DFT results

Rb$_2$Pb$_2$Pt$_2$O$_7$ (P$\bar{1}$, No. 2); DFT-HSE06; ΔE$_f$ -0.94 eV/atom
tetragonal thallium monosulfide (I4/mcm, No. 140); r2SCAN+rVV10; average volume per atom 25.8 Å³/atom [observed: volume = 25.76 Å³/atom (diffraction)]
NaSi2N3 (Cmc21); DFT-HSE06; theoretical bandgap 5.77 eV
La$_3$RhSe$_2$ (I4/mmm, No. 139); DFT-r2SCAN; net spin moment 0.00 μ_B/atom
Mn$_6$AlSi (P4/mmm, No. 123), transition: Curie; DFT-r2SCAN; energy of the disordered local moment (DLM) state above the ordered state 154 meV per spin; local magnetic moment ratio m$_{disordered}$/m$_{ordered}$ 104 %; change in pressure from ordered to disordered local moments 4.0 GPa
SrSnGeO$_5$ (C2/c, No. 15); DFT-r2SCAN; ε$_{inf}$ 3.47; lowest zone-center optical phonon frequency 56 cm-1; highest Γ-point phonon frequency including LO–TO splitting 836 cm-1; ω$_{min}$ of the polar optical modes 67 cm-1; static birefringence 0.673
Al$_2$Si$_2$O$_7$ (C2/c, No. 15), gap: G0W0, wavelength: 308, thickness: 500; r2SCAN with independent particles and G0W0's gap, where absorption reaches 1 per μm (remark: 0.41 eV above the gap); optical absorption edge taken at α = 1 μm⁻¹ 9.26 eV
beta-strontium orthosilicate; DFT-HSE06; phonon thermal conductivity along a at room temperature from the BTE with HSE06 force constants 1.52 W/m-K; bb component of the lattice thermal conductivity tensor at room temperature (BTE with HSE06 force constants) 2.06 W/m-K; c-axis lattice thermal conductivity at room temperature from the Boltzmann transport equation with HSE06 1.48 W/m-K; MFP below which phonons contribute 50% of κ$_{lat}$ at room temperature (HSE06, BTE) 12.9 nm; average lattice thermal conductivity without isotope scattering at room temperature from the Boltzmann transport equation using HSE06 1.68 W/m-K; τ$_{4ph}$⁻¹/τ$_{tot}$⁻¹ for heat-carrying phonons at room temperature (HSE06, Boltzmann equation) 12.1 %
La$_{10}$Sn$_4$O$_3$ (I4/mmm, No. 139); DFT-r2SCAN; shear modulus 32 GPa; elastic modulus (E) 84 GPa
TiCuSn (P6$_3$mc, No. 186), (0001) surface plane; r2SCAN+rVV10; E$_{surf}$ 1.57 J/m²
Y3ScO6 (Ia-3); DFT-HSE06; theoretical direct band gap 5.37 eV; theoretical band gap in the presence of spin-orbit coupling 5.35 eV
strontium zinc oxysulfide (SrZnOS) (P6$_3$mc, No. 186); DFT-r2SCAN; theoretical bandgap 3.13 eV
Mg$_3$Te$_2$Se (Cmc2$_1$, No. 36), temperature: 300; Boltzmann equation in r2SCAN+rVV10; r2SCAN BTE lattice thermal conductivity at room temperature, averaged over x, y and z 7.68 W/m-K; 300 K lattice thermal conductivity (LTC) in the lowest-κ direction from r2SCAN Boltzmann transport calculations 6.97 W/m-K; highest-to-lowest directional ratio of lattice thermal conductivity κ$_l$ at room temperature obtained by solving the BTE with r2SCAN force constants 1.26; mean fractional phonon linewidth at room temperature from r²SCAN Boltzmann transport calculations 0.83 %; coherence fraction κ$_C$/(κ$_P$ + κ$_C$) at room temperature from r2SCAN BTE calculations 1.06 %
Sr$_2$AuGe$_3$ (Fmmm, No. 69); DFT-r2SCAN; ρ 6.52 g cm⁻³; energy above the convex hull of competing phases -34 meV/atom; E$_{coh}$ per atom 3.83 eV/atom; density of states at the Fermi energy 0.13 per eV per atom
Li$_4$Bi$_2$O$_5$ (P$\bar{1}$, No. 2); DFT-HSE06; theoretical bandgap 3.55 eV
K3Ta12O31 (Pm); DFT-r2SCAN; net spin moment 0.00 μ_B/atom
Na$_2$In$_2$GeS$_6$ (Cc, No. 9); DFT-r2SCAN; net spin moment 0.00 μ_B/atom
Li$_2$Mg$_3$Si$_2$ (P4$_2$mc, No. 105); r2SCANh; theoretical direct band gap 0.84 eV; ρ 1.85 g cm⁻³; energy above the convex hull of competing phases 20 meV/atom
lithium metagermanate (Li$_2$GeO$_3$) (C2/c, No. 15); DFT-r2SCAN; average volume per atom 8.4 Å³/atom [observed: Li2GeO3 (Cmc21): volume = 10.66 Å³/atom (diffraction)]
Ti2ReTc (Fm-3m); DFT-r2SCAN; net spin moment 0.00 μ_B/atom
MnCo3Ge2 (P-3m1); DFT-r2SCAN; ΔE$_f$ -0.19 eV/atom
Ti$_4$Co$_3$ (R$\bar{3}$, No. 148); DFT-r2SCAN; K$_0$ 147 GPa
InGa$_2$AlO$_6$ (Pna2$_1$, No. 33); r2SCAN with the gap of HSE06, with independent particles; maximum refractive index over all polarization directions at a wavelength of 450 nm 1.92
B2 PdBe; phonons alone in r2SCAN, at 300 K; electron mean free path λ at room temperature (r2SCAN) 11.8 nm
zirconium germanate (ZrGeO$_4$) (I4$_1$/a, No. 88); DFT-r2SCAN; shear modulus 98 GPa; elastic modulus (E) 257 GPa
BaBi$_2$O$_5$ (Cmcm, No. 63); DFT-r2SCAN; energy width of the hyperbolic regime 0.62 eV; chroma C* 18; L* value 53; CIELAB a* 15; b* (yellowness/blueness) 9; solar absorptance of a flat surface 73 %
SrCo$_2$(PO$_4$)$_2$ (P$\bar{3}$, No. 147); r2SCAN+U; shear modulus 25 GPa; elastic modulus (E) 69 GPa
GdIrSi$_3$ (I4mm, No. 107), (110) surface plane; DFT-r2SCAN; E$_{surf}$ 1.50 J/m²
LaMoO$_3$ (Pnma, No. 62), temperature: 300, grain: 50; r2SCAN+U (remark: without scattering by spins); maximum directional κ$_L$ at room temperature from the r2SCAN+U phonon Boltzmann transport equation 5.41 W/m-K; orientation-averaged κ$_{ph}$ at room temperature with all elements monoisotopic (Boltzmann transport, r2SCAN with a Hubbard U correction) 5.29 W/m-K; a-axis lattice thermal conductivity κ$_{lat}$ at room temperature (r2SCAN+U, phonon BTE) 5.30 W/m-K; lattice thermal conductivity along the b axis at room temperature (BTE, r2SCAN+U) 5.02 W/m-K; r²SCAN+U Boltzmann transport lattice thermal conductivity κ$_{lat}$ along [001] at room temperature 5.41 W/m-K
BiCu$_3$Se$_4$ (I$\bar{4}$2m, No. 121); r2SCAN+rVV10; Λ$_{50}$ at room temperature (phonon BTE, r2SCAN) 24.1 nm; four-phonon scattering fraction for heat-carrying modes at room temperature from the Boltzmann transport equation with r2SCAN 12.8 %
thiospinel CuTi$_2$S$_4$ (Fd$\bar{3}$m, No. 227); DFT-r2SCAN; largest atomic magnetic moment 0.31 μ_B; magnetization 0.07 T; magnitude of the spin polarization at the Fermi level 55 %; energy by which FM order is favored over the best competing order 7 meV per magnetic atom
Y$_3$RhO$_6$ (R$\bar{3}$, No. 148), gap: G0W0, wavelength: 193, period: 100, width: 30, height: 150; Meep, on r2SCAN with the gap of G0W0 from r2SCAN; WGP extinction ratio at 193 nm 40.9 dB; WGP transmittance at 193 nm 18 %